Computed values

formula; space group; case; theory; max. atomic spin moment m_s [Bohr magnetons]; measured
NiWO4; P2/c; -1.5% uniaxial strain along [001]; PBEsol+U; 1.790; unstrained NiWO4 (P2/c): ordered moment = 2.25 μB (single crystal, for Ni, single-crystal neutron diffraction)